Calculated properties

According to PBEsol, rock-salt HfC has a D(E) averaged from about 0.2 eV below to about 0.2 eV above E_F of 0.144 states/eV per atom, a G_H of 192.2 GPa, an isotropic Young's modulus in the Voigt–Reuss–Hill (VRH) scheme of 461.1 GPa, a second-order elastic constant C11 of 556.0 GPa, a second-order elastic constant C12 of 105.4 GPa and a second-order elastic constant C44 of 172.8 GPa. As measured, it has a shear modulus of 193 GPa (polycrystal, 298 K, C/Hf 0.967, adjusted to zero porosity), a Young's modulus of 400 GPa (293 K), a C11 of 500 GPa, a C12 of 114 GPa (B1 NaCl, 298 K) and a C44 of 180 GPa (B1 NaCl, 298 K).
At the SCAN level, Zr3Fe4Sb2 (P-62m) (+4.5% uniaxial strain along [11-20], other dimensions held) (remark: doubtful: the average over energy may be far from the value at the Fermi level itself, and can even change the other way) shows a D(E) averaged from about 0.2 eV below to about 0.2 eV above E_F of 0.775 states/eV per atom.
At the r2SCAN level, monoclinic NiPt2IrSi4 (Pm) shows a D(E) averaged from about 0.2 eV below to about 0.2 eV above E_F of 0.229 states/eV per atom.
According to PBE, C15 V2Zr has a D(E) averaged from about 0.2 eV below to about 0.2 eV above E_F of 2.082 states/eV per atom.
At the LDA level, tetragonal SnRh2Ir (I4/mmm) shows a D(E) averaged from about 0.2 eV below to about 0.2 eV above E_F of 1.210 states/eV per atom and an avg. Fermi velocity v_F of 2.130 10⁵ m/s.
At the PBEsol level, Ca2CdZnS4 (P4/mmm) (remark: doubtful) shows a D(E) averaged from about 0.2 eV below to about 0.2 eV above E_F of 0.059 states/eV per atom.
At the LDA level, orthorhombic PtHfSi2 (Pmmm) (in the TiPtSi2 lattice) shows a D(E) averaged from about 0.2 eV below to about 0.2 eV above E_F of 0.436 states/eV per atom and an avg. Fermi velocity v_F of 5.910 10⁵ m/s.
At the LDA level, monoclinic Bi2Sn6AuNi (P2) (remark: doubtful) shows a D(E) averaged from about 0.2 eV below to about 0.2 eV above E_F of 0.405 states/eV per atom.
At the r2SCAN+SOC level, hexagonal MoTiTe4 (P-6m2) ((0001) plane strained biaxially by +1.2%) shows a D(E) averaged from about 0.2 eV below to about 0.2 eV above E_F of 0.246 states/eV per atom.
According to AM05, orthorhombic AuTh (Cmcm) (in the ThRh lattice) has a D(E) averaged from about 0.2 eV below to about 0.2 eV above E_F of 0.899 states/eV per atom and an avg. Fermi velocity v_F of 4.080 10⁵ m/s.
According to PBE, rhombohedral Nb2TaZr2N5 (R3m) ((0001) plane strained biaxially by -0.75%) has a D(E) averaged from about 0.2 eV below to about 0.2 eV above E_F of 0.408 states/eV per atom.
At the PBEsol level, tetragonal CoLa2O4 (I4/mmm) ((001) plane strained biaxially by +2.4%) shows a D(E) averaged from about 0.2 eV below to about 0.2 eV above E_F of 0.423 states/eV per atom, a spin polarisation of the electronic states near the Fermi level of -61.80 %, a highest spin moment of any atom of 1.468 μB, a strain energy of 11.24 meV per atom and an average in-plane stress (tensile positive) of 5.728 GPa. In the lab, unstrained CoLa2O4 (Cmce) shows an ordered moment of 2.9 μB (for Co).
At the LDA level, trigonal Co7Rh3 (P3m1) ((0001) biaxial strain, ε_∥ = +2%, ε_⊥ = 0) shows a D(E) averaged from about 0.2 eV below to about 0.2 eV above E_F of 1.172 states/eV per atom, a spin polarisation of the electronic states near the Fermi level of -18.18 % and a highest spin moment of any atom of 1.729 μB.
At the PBEsol level, orthorhombic V2TiWSi4 (Pmm2) ((100) plane strained biaxially by -1.5%) shows a D(E) averaged from about 0.2 eV below to about 0.2 eV above E_F of 0.474 states/eV per atom, a strain energy of 4.155 meV per atom and an average in-plane stress (tensile positive) of -3.252 GPa.
At the PBE+D3 level, rhombohedral InAgO2 (R-3m) (in the NaInO2 lattice) (remark: doubtful) shows a D(E) averaged from about 0.2 eV below to about 0.2 eV above E_F of 0.094 states/eV per atom.
According to PBE, tetragonal InAg (P4/mmm) ((100) biaxial strain, ε_∥ = +1%, ε_⊥ = 0) has a D(E) averaged from about 0.2 eV below to about 0.2 eV above E_F of 0.334 states/eV per atom, an avg. Fermi velocity v_F of 11.87 10⁵ m/s, a strain energy of 1.865 meV per atom and an average in-plane stress (tensile positive) of 1.281 GPa.